Computed values

DFT (r2SCAN) gives tetragonal Y2PdAg (P4/mmm, no. 123) (+2% biaxial strain in the (110) plane) (remark: without LO-TO splitting) a highest phonon wavenumber at q = 0 (without LO–TO splitting) of 164 1/cm.
hybrid DFT (HSE06) predicts that tetragonal TaCo2B2 (I4/mmm, no. 139) (-1.5% biaxial strain in the (110) plane) (remark: without LO-TO splitting) has a highest phonon wavenumber at q = 0 (without LO–TO splitting) of 702 1/cm.
PET-OMat-S (machine-learned potential) predicts that tetragonal Na2Rb2SSe (P4mm, no. 99) (remark: without LO-TO splitting) has a highest phonon wavenumber at q = 0 (without LO–TO splitting) of 242 1/cm.
hybrid DFT (HSE06) gives cubic NbAgCo4 (F-43m, no. 216) (remark: doubtful: the run may have ended in a false, metastable or unconverged electronic or spin state; without LO-TO splitting) a highest phonon wavenumber at q = 0 (without LO–TO splitting) of 351 1/cm.
vdW-DF3-opt2 predicts that cubic WMo2Mn (F-43m, no. 216) (remark: without LO-TO splitting) has a highest phonon wavenumber at q = 0 (without LO–TO splitting) of 244 1/cm.
DFT-PBEsol gives W3Ta2C5 (P-6m2) (remark: without LO-TO splitting) a highest phonon wavenumber at q = 0 (without LO–TO splitting) of 734 1/cm.
DFT-PBEsol gives tetragonal CaAlIn (I4/mmm, no. 139) (remark: without LO-TO splitting) a highest phonon wavenumber at q = 0 (without LO–TO splitting) of 237 1/cm.
optPBE-vdW predicts that tetragonal BaLaS2F (P4/nmm, no. 129) (remark: without LO-TO splitting) has a highest phonon wavenumber at q = 0 (without LO–TO splitting) of 360 1/cm.
hybrid DFT (HSE06) gives cubic TiNbMoCu (F-43m, no. 216) (remark: without LO-TO splitting) a highest phonon wavenumber at q = 0 (without LO–TO splitting) of 239 1/cm.
MACE-MPA-0 (machine-learned potential) predicts that rhombohedral BaLaNO (R3m, no. 160) (+0.5% biaxial strain in the (10-10) plane) (remark: without LO-TO splitting) has a highest phonon wavenumber at q = 0 (without LO–TO splitting) of 410 1/cm.
DFT-PBEsol gives 2H delafossite CuAlO2 (remark: without LO-TO splitting) a highest phonon wavenumber at q = 0 (without LO–TO splitting) of 836 1/cm. Experiment gives CuAlO2 (delafossite, R-3m) a highest zone-centre phonon of 767 cm⁻¹ (powder, Raman spectroscopy).
DFT (r2SCAN) gives rhombohedral Cd3PbSe4 (R3m, no. 160) (on the lattice of Cd3HgSe4) (remark: without LO-TO splitting) a highest phonon wavenumber at q = 0 (without LO–TO splitting) of 213 1/cm.